Calculated properties

When a neutral Ge-on-W antisite in W3Ge (Pm-3n) (32-atom cell, W-rich) is calculated with GGA-PBEsol, the defect formation enthalpy ΔHf is 0.8 eV.

When the (10-10) surface of HfZr2C3 (P-3m1) (11.4 Å thick film) is calculated with HSE06 hybrid DFT, the DOS within ~0.2 eV of EF is 0.316 states/eV per atom.

We ran r2SCAN+D3(BJ)-ATM on the (010) surface of MgCd2STe2 (Cm) (4.4 Å thick film) and found that its computed minimum direct band gap is 2.861 eV.

We ran MACE-MPA-0 (machine-learned potential) on the (100) surface of V3Ru5 (Pbam) (13.0 Å thick film) and found that its surface formation energy is 2.8 J/m2.

When a Sc-for-Al substitution (site 3 of 4) in GaAl2N2P (P1) (substitution level 1/8) is calculated with r2SCAN meta-GGA, the a-axis lattice constant is 3.407 Å, the lattice parameter b is 5.490 Å, the unit-cell edge length c is 9.103 Å, the average distance from the impurity site to the 3 nearest atoms is 2.163 Å and the relative change in volume per atom is 2.174 %.

We ran GGA-PBEsol on the (100) surface of Mg2SSe (Pmmn) (3.8 Å thick film) and found that its surface formation energy is 0.7 J/m2.

We ran HSE06 hybrid DFT on hexagonal MnCoGe (P63/mmc) and found that its DOS within ~0.4 eV of EF is 0.317 states/eV per atom, its spin polarization near the Fermi level is -23.57 % and its maximum site-projected spin moment is 3.972 μB. In the lab, it shows an ordered moment of 2.4 μB (hexagonal Ni2In-type, for Mn, NMR).

When the (001) surface of ZrMoGe (Pnma) (4.1 Å thick film) is calculated with r2SCAN+SOC (remark: doubtful: it includes the strain energy of another functional's geometry), the surface formation energy is 2.3 J/m2.

We ran optB88-vdW on the (110) surface of LaYGa2 (P4/mmm) (20.5 Å thick film) and found that its DOS within ~0.2 eV of EF is 0.566 states/eV per atom.

When the (110) surface of CrIrAl2 (Fm-3m) (8.5 Å film) is calculated with HSE06 hybrid DFT, the net magnetization is 0.9 μB/atom.

We ran r2SCAN+D3(BJ) on a Zr-for-Sc substitution (8-fold site) in Sc3Zn2Ga (P-3m1) (substitution level 1/18) and found that its DOS within ~0.4 eV of EF is 0.623 states/eV per atom.

We ran SOGGA on Y2Ta3NbGe4 (C222) (remark: doubtful: it includes the strain energy of another functional's geometry) and found that its ΔH_mix relative to YTa2Ge2 (I4/mmm) and YNb2Ge2 (I4/mmm) is -0.029 meV/atom.

We ran r2SCAN meta-GGA on a Hg-for-Al substitution (next to 6 Al and 6 Co) in Co3CuAl3 (R3m) (dopant: Hg, 16.7%) (remark: doubtful: the result may have an error that comes from the set-up or the analysis) and found that its total spin moment per cell is 8.466 μB.

We ran r2SCAN+D4 on an Au-for-Ag substitution (site 2 of 2) in AgAl5 (P3m1) (substitution level 1/8) (remark: doubtful: it includes the strain energy of another functional's geometry) and found that its energy of substitution is -0.5 eV.

We ran r2SCAN meta-GGA on the (100) surface of BaPdO3 (C2/m) (9.7 Å thick film) and found that its surface formation energy is 0.5 J/m2.

When Ti4IrRh (P4/mmm) is calculated with PET-OMAD-S (machine-learned potential), the volume is 15 Å³ per atom.

When the (110) surface of Ga2GeBi (I-42d) (10.6 Å film) is calculated with r2SCAN meta-GGA, the surface formation energy is 0.5 J/m2.

We ran r2SCAN meta-GGA on a Cu-for-Ni substitution in Ba2IrNiO6 (Fm-3m) (substitution level 1/4) and found that its total spin moment per cell is 18.99 μB and its maximum site-projected spin moment is 1.735 μB.

When the (11-20) surface of MnCo3 (P-6m2) (4.9 Å thick film) is calculated with GGA-PBEsol (remark: doubtful: the cells may differ in a second way, such as a distortion that only some of them made, so their differences needn't come from the stated change), the surface formation energy is 3.2 J/m2.

When the (110) surface of RuPt5Pd4 (P4/mmm) (7.7 Å thick film) is calculated with GGA-PBEsol (remark: doubtful), the DOS within ~0.2 eV of EF is 1.642 states/eV per atom.

We ran rVV10 on a sheet of NiRe2O8 (P-3m1) (1 layer) and found that its formation energy from the elements is -1.6 eV atom⁻¹.

We ran GGA-PBEsol on the (100) surface of PdNi4 (C2/m) (10.8 Å thick film) and found that its DOS within ~0.2 eV of EF is 1.674 states/eV per atom, its spin polarization near the Fermi level is -77.45 % and its maximum site-projected spin moment is 0.761 μB.

We ran GGA-PBEsol on a neutral Sc-site vacancy (next to 1 Cu and 1 Ru) in Sc8RuCu2 (P-1) (33-atom host supercell, chemical potentials taken from the elemental phases) (remark: doubtful: a label or description may not fit the structure that was computed) and found that its defect formation enthalpy ΔHf is 1.9 eV.

We ran r2SCAN meta-GGA on the (110) surface of VCr (Imma) (7.0 Å thick film) and found that its surface formation energy is 3.4 J/m2.